{"formula": "monoclinic Bi1 Sb1 Te3", "sg": "#12", "case": "ultrathin sheet, 1-layer slab", "xc": "HSE06@PBE", "ionization potential [eV]": 5.29}
{"formula": "orthorhombic Ba1 Bi1 Pd2 Sb1", "sg": "#25", "case": "(010) face, 12.2 Å thick film", "xc": "DFT-PBE", "⟨dNN⟩ [Å]": 2.857, "vertical distance between the film's topmost and bottommost nuclei [Å]": 10.27, "shortest interatomic distance d_min [Å]": 2.641}
{"formula": "monoclinic Ag2 Al3 Co2", "sg": "#8", "xc": "EAM (force field)", "remark": "doubtful: it relaxed to a cell whose proportions differ from the given one's by over 8%; without LO-TO splitting", "highest optical phonon frequency at Γ [cm-1]": 296}
{"formula": "hexagonal Mo1 P1", "sg": "#187", "case": "(11-20) face, 11.4 Å thick film", "xc": "DFT-PBE", "vacuum work function [eV]": 4.59}
{"formula": "Al3 Ta1", "case": "(100)-oriented film, thickness t ≈ 8 Å", "xc": "DFT (LDA)", "vacuum work function [eV]": 4.56}
{"formula": "Co1 Ti1", "case": "(110)-oriented film, thickness t ≈ 8 Å", "xc": "DFT (LDA)", "calculated energy gap [eV]": 0.00}
{"formula": "orthorhombic C6 Nb1 Ta2 Ti2 V1", "sg": "#38", "xc": "DFT-r2SCAN", "volume per atom [A^3/atom]": 10.6}
{"formula": "tetragonal Ag2 Sc1", "sg": "#139", "case": "(001) face, 9.0 Å thick film", "xc": "DFT-PBE", "calculated energy gap [eV]": 0.00}
{"formula": "hexagonal C2 Ga1 Nb1", "sg": "#186", "case": "neutral Vac_{Ga}, supercell of 32 atoms", "xc": "PW91", "remark": "doubtful", "cell spin magnetic moment [μB]": 0.147, "largest on-site spin moment [μB]": 0.017}
{"formula": "hexagonal Ni2 Si1", "sg": "#189", "xc": "DFT-PBEsol", "ΔEf [eV per atom]": -0.63, "experimental value": "Ni2 Si1 (Pnma): formation enthalpy -141 kJ/mol, or -0.486 eV/atom (thermochemical value of Oelsen and Samson-Himmelstjerna)"}
{"formula": "zinc blende GaP", "case": "(110) face, 15.4 Å thick film", "xc": "DFT-PBE", "calculated energy gap [eV]": 1.09, "experimental value": "bulk GaP (cubic, F-43m): band gap 2.26 eV (300 K)"}
{"formula": "rhombohedral Al1 C2 Ti1", "sg": "#166", "xc": "PET-OMAD-S (machine-learned potential)", "softest optical mode frequency at q = 0 (negative if unstable) [cm-1]": 238.0}